Within r²SCAN, cementite-type Co₃C is found to have a bulk modulus of 250 GPa. In experiments on it, the bulk modulus is 237 GPa (synchrotron XRD in a diamond anvil cell).
CaPb₇Ti₁₂O₃₂ [Cm, monoclinic] was studied in HSE06+D3, where its calculated band gap with spin-orbit coupling equals 2.80 eV, its density equals 6.26 g/cm³ and its energy above competing phases equals 43 meV/atom.
A N interstitial in Zr₈C₄O₃ [C2/m, monoclinic] was studied in GGA-PBEsol, where its change of the cell's net moment with one N atom added equals 0.00 μB.
Within r²SCAN+rVV10, a (110)-oriented surface of BaAuGa [P2₁3, cubic] is found to have a surface energy of 0.9 J/m².
Within r²SCAN, CaY2S4 [Pnma] is found to have a volume of 24 Å³ per atom.
Within r²SCAN, a (110)-oriented surface of In₇Ga₂₄TiN₃₂ [P4̄3m, cubic] is found to have a surface energy of 1.7 J/m².
Within r²SCAN+rVV10, a (055̄4)-oriented surface of Rb₄BaI₆ [R3̄c, rhombohedral] is found to have a surface energy of 0.2 J/m².
Within r²SCAN+rVV10, a (211)-oriented surface of ordered ZnSn₀.₅Si₀.₅P₂ [I4̄, tetragonal] is found to have a surface energy of 1.1 J/m².
Within the study of doping limits (r²SCAN, against HSE06's band edges), Rb₂SnO₂ [P2₁2₁2₁, orthorhombic] is found to have a p-type doping limit above the valence-band top of 0.06 eV.
Within r²SCAN, Ba8NiNb7O28 [Cm] is found to have a formation energy of -2.9 eV per atom.
Within PBE0, CaTi₂F₁₀ [P2₁/m, monoclinic] is found to have a formation energy of -3.7 eV per atom.
Hg₈Cd₇NbTe₈S₈ [P1, triclinic] was studied in r²SCAN+rVV10, where its calculated band gap equals 0.0 eV.
beta-BiTaO₄ was studied in DD-RSH-CAM with spin-orbit coupling, where its calculated excess of the least direct gap over the band gap by DD-RSH-CAM equals 0.00 eV.
Mg3WO6 [P21/c] was studied in r²SCAN, where its density equals 5.74 g/cm³, its energy above competing phases equals 62 meV/atom and its cohesive energy equals 5.73 eV/atom.
SrAu₅In [I4̄m2, tetragonal] was studied in r²SCAN, where its volume equals 21 Å³ per atom.
Ca₂Pt₂Sb [Immm, orthorhombic] was studied in r²SCAN, where its density equals 8.77 g/cm³, its energy above competing phases equals 15 meV/atom, its cohesive energy equals 4.69 eV/atom and its states at Fermi level equals 0.16 per eV per atom.